First-principles data

We ran PBE+D3(BJ) on cubic indium(III) nitride and found that its bulk modulus K is 127 GPa. As measured, InN (wurtzite, P63mc) has a bulk modulus of 125 GPa (X-ray diffraction). We ran MEAM (force field) on Ti (space group P6/mmm) and found that its bulk modulus K is 105 GPa. When it is measured, the bulk modulus is 107 GPa (equation of state from high pressure-temperature diffraction). When WMo₃S₈ (space group P-6m2) is calculated with GFN1-xTB (tight binding) (remark: doubtful: it relaxed to a cell whose proportions differ from the given one's by over 8%), the bulk modulus K is 56 GPa. We ran PBE on Ru₃HgC (space group Pm-3m) and found that its bulk modulus K is 231 GPa. We ran PBEsol on cubic perovskite lead hafnate and found that its bulk modulus K is 189 GPa. In experiments on PbHfO3 (orthorhombic perovskite, Pbam), the bulk modulus is 142 GPa. We ran MACE-MPA-0 (machine-learned potential) on hcp Zn (space group P63/mmc) and found that its bulk modulus K is 55 GPa. As measured, it has a bulk modulus of 69.4 GPa (hcp, polycrystal, 293 K). When zinc-blende CuCl (space group F-43m) is calculated with MACE-MPA-0 (machine-learned potential), the bulk modulus K is 37 GPa. When it is measured, the bulk modulus is 39.3 GPa (sphalerite). We ran SevenNet-l3i5 (machine-learned potential) on Ta₅AlSiC₃ (space group R3m) and found that its bulk modulus K is 197 GPa. When GaB₃Sb₄ (space group Amm2) is calculated with PET-OMat-S (machine-learned potential), the bulk modulus K is 75 GPa. We ran rigid-ion Morse (force field) on BaCaTi₂O₆ (space group P4mm) (remark: doubtful) and found that its bulk modulus K is 168 GPa. When PtOTe (space group P3m1) is calculated with PBE, the bulk modulus K is 90 GPa. We ran SevenNet-0 (machine-learned potential) on Pd₂Co₃ (space group I4/mmm) and found that its bulk modulus K is 165 GPa.